hexagonal Sn2V in P6222 was studied in PBEsol, where its calculated band gap equals 0.00 eV.
Within r²SCAN+SOC, orthorhombic ordered Ba0.5Ca0.5TiO3 in Pmm2 is found to have a calculated band gap of 2.68 eV.
γ′-Co4N (uniaxially strained by +2% along [001], zero transverse strain) was studied in MS-PBEl, where its calculated band gap equals 0.00 eV.
tetragonal ordered AgIn0.5Ga0.5S2 in I-42m was studied in LDA, where its calculated band gap equals 0.25 eV.
Within r2SCAN, monoclinic MgNa4Si2Se6 in C2 (uniaxial strain ε = -2% along [100]) is found to have a calculated band gap of 3.22 eV. Experiment gives unstrained MgNa4Si2Se6 (monoclinic, C2) a band gap of 2.85 eV.
monoclinic InBi2O4F in C2/m (-1.6% (001) biaxial strain) was studied in HSE06, where its calculated band gap equals 3.43 eV.
Within LAK, Ba2AuIn7 in P-4m2 is found to have a calculated band gap of 0.00 eV.
Within LDA, hexagonal Na2Se in P63/mmc is found to have a calculated band gap of 0.94 eV.
Within rSCAN, tetragonal GaCuSe2 in P42/m is found to have a calculated band gap of 1.90 eV. Experimentally, GaCuSe2 (chalcopyrite, I-42d) has a band gap of 1.67 eV (direct).
stannite ZnCu2SiTe4 in I-42m (+3% (110) biaxial strain) was studied in PBEsol, where its calculated band gap equals 0.00 eV. When unstrained ZnCu2SiTe4 (tetragonal, I-42m) is measured, the band gap is 1.47 eV.
rhombohedral SnMg7O8 in R-3m was studied in r2SCAN, where its calculated band gap equals 0.35 eV.
Within r2SCAN, monoclinic ordered Mg0.8Hg0.2O in C2/m is found to have a calculated band gap of 1.92 eV.
Within HSE06, tetragonal Al4Ga3Ba2Ge in P-4m2 (+4.5% (001) biaxial strain, out-of-plane dimension fixed) is found to have a calculated band gap of 0.00 eV.
Within r2SCAN, tetragonal MnAu2SiSe4 in I-42m (remark: doubtful: so small a gap may close between the k-points) is found to have a calculated band gap of 0.03 eV.
Within DSH, MgAl2O4 spinel in Fd-3m (+0.75% uniaxial strain along [111]) is found to have a calculated band gap of 8.94 eV.
Within SCAN+rVV10, SnPb4S2Te3 in I4mm (+1.6% biaxial strain in the (001) plane) is found to have a calculated band gap of 0.32 eV.
trigonal W2CrTa3C3 in P3m1 was studied in HSE06, where its calculated band gap equals 0.00 eV.
Within DD-r²SCANH, orthorhombic BaSeCl in Immm is found to have a calculated band gap of 3.28 eV.
Within HISS, orthorhombic ordered ZrFe4Si0.5Ge1.5 in Amm2 (ferromagnetic configuration) is found to have a calculated band gap of 0.00 eV.
tetragonal AuRuSc2 in P42/mmc was studied in PBEsol, where its calculated band gap equals 0.00 eV.
Within GW (G0W0@PBEsol), monoclinic C2H5N3S3 in Cc is found to have a calculated band gap of 3.29 eV.
Within GAM, tetragonal Ni3Pt4Mo in I4/mmm (under 4.5 GPa pressure) is found to have a calculated band gap of 0.00 eV.
monoclinic C34H28N4 in C2/m (under 1.5 GPa pressure) was studied in r²SCANh, where its calculated band gap equals 1.54 eV.
Within r2SCAN, trigonal AlAgS2 in P3m1 (+4.5% shear deformation between [1-100] and [0001]) is found to have a calculated band gap of 2.28 eV. As measured, unstrained AlAgS2 (I-42d) has a band gap of 3.13 eV (single crystal, room-temperature gap).
CaMgCo2Si2 in P-3m1 (at 9 GPa) was studied in PBEsol, where its calculated band gap equals 0.00 eV.
Mg4Sn3GeAs8 in P1 (+1% uniaxial strain along [001]) was studied in LC-ωPBE, where its calculated band gap equals 5.80 eV.
triclinic WCuO4 in P-1 (under 1.5 GPa pressure) was studied in r2SCAN, where its calculated band gap equals 0.00 eV. Experimentally, WCuO4 (P-1) at ambient pressure has a band gap of 2.3 eV.
HfTiTe4 in P2/m was studied in LDA, where its calculated band gap equals 0.00 eV.
Y3Cu4As4 in Immm was studied in HSEsol, where its calculated band gap equals 0.00 eV.
trigonal TiSn2S2Se4 in P3m1 was studied in HSE06+D3, where its calculated band gap equals 0.62 eV.
Within LDA, triclinic C10H8BCl2N2 in P-1 is found to have a calculated band gap of 0.15 eV.
orthorhombic Cr3WV4N4 in Amm2 (in the Nb4WCr3N4 lattice) was studied in HSE06, where its calculated band gap equals 0.00 eV.